First-principles data

Q: What does r2SCAN meta-GGA give for Ti substituting for Nb in HfTaNbC3 [I4mm] (1 in 5)?
A: The lattice constant a is 3.194 Å, the lattice constant c is 13.53 Å, the mean distance from the doped site to its 6 nearest neighbours is 2.236 Å and the change in volume per atom is -0.466 %.

Task: estimate the HSE06@PBE result for a (11-20) slab of AlInO3 [R3c] (7.7 Å film).
Answer: ionization energy 7.83 eV

Q: What does DFT (PBEsol) give for SeTeY2 [R-3m]?
A: The lattice constant a is 4.142 Å and the lattice constant c is 20.67 Å.

Task: estimate the WC result for a (110) slab of FeMnNi2 [P4/mmm] (7.4 Å film).
Answer: net moment 1.97 μB/atom

Q: What does DFT-LDA give for a (001) slab of MnP-type nickel monosilicide (8.2 Å film)?
A: The density of states within about 0.2 eV of the Fermi level is 0.426 states/eV per atom.

Task: estimate the DFT (PBEsol) result for a (010) slab of GePt4Si [C2/m] (8.0 Å film) (remark: doubtful: it includes the strain energy of another functional's geometry).
Answer: surface energy 1.83 J/m2

Task: estimate the DFT (PBE) result for a neutral Ge vacancy (VGe) in GeO4Ti [P-421m] (24-atom cell) (remark: doubtful: the moment doesn't fit the electron count, so bands are partly filled on this k-mesh).
Answer: net spin moment of the cell 3.655 μB and largest spin moment on one atom 0.624 μB

Q: What does DFT-LDA give for a Pb substitutional on Ga (PbGa) (site 1 of 2) in GaInSb2 [R3m] (12.5% Pb)?
A: The density of states within about 0.4 eV of the Fermi level is 0.107 states/eV per atom.

Task: estimate the LAK result for Li3PdPt6 [Pm] (remark: doubtful: it includes the strain energy of another functional's geometry).
Answer: energy of mixing from Pt3Pd2 and Pt3Li2 in the R-3m structure 0.141 meV/atom

Q: What does PBE+D3(BJ) give for a 2D sheet of BiSbSe2Te [C2/m] (1 layer)?
A: The mean electron mass is 0.10 m_e.

Task: estimate the DFT-LDA result for the (100) surface of MnGaSn [P4/nmm] (8.1 Å film).
Answer: work function 4.74 eV

Task: estimate the r2SCAN meta-GGA result for a (110) slab of zinc-blende ZnS [F-43m] (11.6 Å film).
Answer: electron affinity 3.41 eV
When it is measured, the electron affinity is 3.8 eV ((110) face, photoemission ionisation energy minus band gap).

Task: estimate the DFT (PBEsol) result for a (101) slab of CuIr2 [I4/mcm] (3.5 Å film).
Answer: work function 4.82 eV

Q: What does SevenNet-0 (machine-learned potential) give for Ni2GeSi [P21/m]?
A: The shear modulus (Hill average) is 34.59 GPa and the Young's modulus (Hill average) is 96.22 GPa.

Q: What does DFT (PBEsol) give for a N substitutional on C (NC) (site 2 of 2) in C2GeSn3 [P3m1] (25% N)?
A: The lattice constant a is 3.794 Å, the lattice constant c is 9.517 Å, the mean distance from the doped site to its 4 nearest neighbours is 2.233 Å and the change in volume per atom is 1.337 %.

Task: estimate the DFT-LDA result for a 2D sheet of MoO6W [Pmn21] (1 layer) (remark: doubtful: it includes the strain energy of another functional's geometry).
Answer: cleavage energy 0.27 J/m2

Q: What does DFT (PBEsol) give for the (010) surface of Pb5SnSe6 [C2/m] (12.9 Å film)?
A: The electron affinity is 3.85 eV.

Q: What does PET-OMat-S (machine-learned potential) give for a (11-20) slab of AsGaInN [R3m] (7.2 Å film)?
A: The surface energy is -0.04 J/m2.

Q: What does HSE03 give for a neutral S-on-Ge antisite (SGe) in a sheet of germanium monosulfide (GeS) (32-atom cell) (remark: doubtful)?
A: The ionization energy is 5.31 eV.

Q: What does r2SCAN meta-GGA give for LiAlO2 [P41212]?
A: The volume is 10.4 Å³/atom.
When it is measured, the volume is 10.52 Å³/atom (diffraction).

Task: estimate the MACE-MPA-0 (machine-learned potential) result for Janus PtSSe (remark: doubtful: it includes the strain energy of another functional's geometry).
Answer: energy of formation -0.31 eV/atom

Q: What does DFT (PBE) give for a neutral Si-on-Ge antisite (Si_Ge) in GeSiV6 [Pm-3] (32-atom cell, from the pure elements)?
A: The defect formation energy is -0.54 eV.

Task: estimate the DFT (PBEsol) result for a (111) slab of beta-lead fluoride (6.8 Å film).
Answer: surface energy 0.21 J/m2

Q: What does r²SCAN+SOC give for a (100) slab of monoclinic aluminum niobate (17.5 Å film) (remark: doubtful: it includes the strain energy of another functional's geometry)?
A: The surface energy is 1.60 J/m2.

Q: What does LAK give for HfSiS [P4/nmm] (under -1% of biaxial strain in the (001) plane)?
A: The calculated widest gap near the Fermi level is 0.201 eV and the calculated gap between filled and empty levels is 0.201 eV.
In experiments on unstrained HfSiS (PbFCl-type tetragonal, P4/nmm), the band gap is 0 eV (metallic, no gap).

Task: estimate the DFT-LDA result for a neutral Pb vacancy (VPb) (site 1 of 3) in MgO4Pb3 [P4mm] (32-atom cell).
Answer: calculated widest gap near the Fermi level 1.540 eV and calculated gap between filled and empty levels 0.000 eV

Task: estimate the DFT (PBE) result for hexagonal CoNiP.
Answer: density 7.598 g/cm³, mean distance to the nearest neighbour 2.223 Å, lattice constant a 5.822 Å, lattice constant c 3.319 Å, mean distance from Ni to its 4 nearest neighbours 2.216 Å and mean distance from Co to its 4 nearest neighbours 2.404 Å

Task: estimate the LDA+U result for a (001) slab of hafnium titanate (HfTiO4) [P21] (15.2 Å film).
Answer: ionization energy 4.39 eV

Task: estimate the HSE06 hybrid DFT result for a (100) slab of GeO4Sn [Pmn21] (9.3 Å film).
Answer: ionization energy 7.93 eV

Q: What does DFT-LDA give for a (001) slab of IrSi2Ti [P21/m] (18.1 Å film)?
A: The density of states within about 0.2 eV of the Fermi level is 0.538 states/eV per atom.

Q: What does HSE06@PBE give for C2GeSi [Cm]?
A: The calculated band gap is 3.28 eV.

Q: What does DFT-LDA give for a sheet of In4Se3S [C2/m] (2 layers)?
A: The calculated smallest direct gap is 1.080 eV.